Band gap, by material and method

TeO2 (P43212). Measurements give 3.69 eV (optical gap, from a Tauc plot for an indirect gap, at room temperature, by diffuse reflectance, on a powder). Calculations give 2.74 eV with LDA, 2.81 eV with PBEsol, 2.80 eV with PBE, 3.43 eV with r²SCAN+rVV10, 2.88 eV with PBE+D3, 3.27 eV with r²SCAN, 2.70 eV with RPBE and 4.15 eV with HSE06.

zinc-blende GaN (F-43m). In the lab it is 3.3 eV (cubic), 3.28 eV, 3.3 eV (zincblende, low temperature) and 3.24 eV (zincblende, 300 K, direct). Calculations give 3.32 eV with GW (G₀W₀@r²SCAN), 1.57 eV with PBE, 2.13 eV with r²SCAN, 2.71 eV with mBJ, 3.46 eV with GW (G₀W₀@HSE06), 1.82 eV with LDA, 3.05 eV with GW (G₀W₀@LDA) and 3.00 eV with HSE06.

half-Heusler MnNiSb (F-43m). In the lab it is 0 eV (C1_b half-Heusler, metallic, no gap). Calculations give 0.00 eV with LDA, 0.00 eV with PBE, 0.00 eV with PBEsol, 0.00 eV with PBE0, 0.00 eV with HSE06, 0.00 eV with PBE+U, 0.00 eV with LAK and 0.00 eV with revPBE.

Mo3C2 (P63/mmc). In the lab it is 0 eV (complex hexagonal, a metal, no gap). Calculations give 0.00 eV with LAK, 0.00 eV with LDA, 0.00 eV with r²SCAN, 0.00 eV with SCAN, 0.00 eV with AM05 and 0.00 eV with PBEsol.

PbTe (Fm-3m). Experiment gives 0.31 eV (rock salt, 300 K), 0.19 eV (rock salt, 4 K, earlier experiment) and 0.3 eV (rock-salt). Calculations give 1.09 eV with r²SCAN, 0.65 eV with PBE, 0.76 eV with RPBE, 1.01 eV with r²SCAN+rVV10, 0.95 eV with HSEsol, 0.57 eV with LDA, 0.91 eV with GW (G₀W₀@PBE) and 0.97 eV with HSE06.

LuCo2 (Fd-3m). In the lab it is 0 eV (a metal, no gap). Calculations give 0.00 eV with LDA.

Au4Al (P213). Measurements give 0 eV (a metal, no gap). Calculations give 0.00 eV with PBE, 0.00 eV with N12, 0.00 eV with PBEsol, 0.00 eV with r²SCAN, 0.00 eV with HSE06 and 0.00 eV with r²SCAN+SOC.

PrSF (P4/nmm). In the lab it is 2.6 eV (optical gap, tetragonal, PbFCl type, diffuse reflectance). Calculations give 2.03 eV with HSE06, 0.00 eV with PBEsol, 0.00 eV with GAM, 0.87 eV with r²SCAN, 0.00 eV with PBEsol+SOC, 1.99 eV with B1WC, 1.89 eV with HSEsol and 0.83 eV with mBEEF.

LaNiO3 (R-3c). In the lab it is 0 eV (a metal, no gap). Calculations give 0.00 eV with PBEsol+SOC, 0.00 eV with LDA, 0.00 eV with HSE06, 0.00 eV with HSEsol, 0.00 eV with PBEsol, 0.00 eV with TM, 0.00 eV with PBE and 0.00 eV with PBEsol+U.

filled skutterudite YFe4P12. In the lab it is 0 eV (filled skutterudite, a metal, no gap). Calculations give 0.00 eV with r²SCAN.

Ba3Cu2Sc2O5S2 (I4/mmm). In the lab it is 3.27 eV (powder, diffuse reflectance) and 3.24 eV (powder, diffuse reflectance). Calculations give 5.89 eV with r²SCAN50, 1.61 eV with PBEsol, 2.99 eV with HSE06, 1.57 eV with LDA, 2.27 eV with PBEsol+U, 2.02 eV with r²SCAN, 1.68 eV with vdW-DF3-opt2 and 3.27 eV with GW (G₀W₀@HSE06).

Nb2InC MAX phase. Measurements give 0 eV (a metal, no gap). Calculations give 0.00 eV with LDA (VWN), 0.00 eV with LDA, 0.00 eV with revTPSS, 0.00 eV with r²SCAN, 0.00 eV with PBEsol+DMFT, 0.00 eV with PBEsol, 0.00 eV with HSE06 and 0.00 eV with PBE.